compound & space group & system & expt. & functional & remark & result \\
\hline
BaZnGa intermetallic & P-6m2 & - & - & r2SCAN & the magnetic order is undecided & largest atomic magnetic moment 0.05 μ_B; volume magnetization μ$_{0M}$ 0.03 T; absolute value of the spin polarization at E$_F$ 43 % \\
strontium phosphide (Sr$_2$P) & R-3m & - & - & r2SCAN & - & shear modulus 10 GPa; elastic modulus (E) 25 GPa \\
CdInAlTe4 & I-4 & - & - & perturbation theory (r²SCAN) & - & ε$_{inf}$ specified in the AMSET settings 7.9 \\
magnesium zirconate & R3c & - & - & HSE06 with independent particles, at long wavelengths & - & static birefringence Δn (HSE06, IPA) 0.048; HSE06 independent-particle refractive index in the long-wavelength limit 1.91 \\
yttrium selenide (YSe$_5$) & Cmcm & - & - & r²SCAN+rVV10 & - & ρ 4.88 g/cm³; decomposition energy ΔE$_d$ (compound minus competing phases) 185 meV per atom; atomization energy per atom 3.72 eV/atom; DOS at the Fermi level 0.53 per eV per atom \\
radium iridium oxide (Ra$_4$Ir$_2$O$_9$) & P-3m1 & - & - & r2SCAN & - & B$_0$ 87 GPa \\
BiInO2 & P63/mmc & - & - & r²SCAN+rVV10 & - & ρ 8.90 g/cm³; decomposition energy ΔE$_d$ (compound minus competing phases) 59 meV per atom; atomization energy per atom 4.14 eV/atom; DOS at the Fermi level 0.13 per eV per atom \\
La$_3$CuSiSe$_7$ & P6$_3$ & - & - & derived from AMSET without the carriers' screening of phonons (r²SCAN's bands fitted to HSE06's, with spin-orbit coupling), and from the phonons' Boltzmann equation (r²SCAN+rVV10) & - & maximum n-type thermoelectric figure of merit at 900 K (κ$_L$ scaled from 300 K) 0.472 \\
InSbS3 & Pnma & - & - & r²SCAN+rVV10 & - & formation energy from the elements -0.56 eV/atom \\
SrSiN$_2$(100) surface & P2$_1$/c & - & - & r2SCAN & - & ionization potential 2.34 eV \\
Na3Cd2Cl7 & Cmc21 & - & - & r²SCAN's bands fitted to HSE06's (with spin-orbit coupling) & - & energy gap E$_g$ of the band structure used, at the HSE06+SOC level 4.55 eV \\
AsTeSe$_3$(100) surface & P2$_1$/m & - & - & r²SCAN+rVV10 & perhaps lowered by a distortion & specific surface energy 0.18 J/m² \\
Ir$_5$Pt$_4$ intermetallic & I4/mmm & - & - & r2SCAN & - & B$_0$ 323 GPa \\
magnesium molybdenum oxide (MgMo$_2$O$_4$) & Fd-3m & temperature: 300, mass of: Mo, mass: 27.0 & - & Boltzmann equation in r²SCAN+U, with Mo's mass set to 27 & - & mean relative phonon linewidth at 300 K (BTE, r2SCAN+U, one element's mass changed) 0.45 %; ratio of four-phonon to total scattering for heat-transporting modes at T = 300 K in an r2SCAN+U BTE calculation with the mass of one atomic species altered 12.0 %; mean free path above which phonons carry half of the heat at 300 K (Boltzmann transport equation, r²SCAN+U, altered mass for one element) 84.0 nm \\
bismuth indium selenide (BiInSe$_3$) & P2$_1$/m & - & - & perturbation theory (r²SCAN) & - & ε$_{inf}$ specified in the AMSET settings 11.6 \\
1T-HfS2 & P-3m1 & - & band gap 1.96 eV (1T octahedral layered) & HSE06+D3 & - & theoretical band gap E$_g$ 1.59 eV \\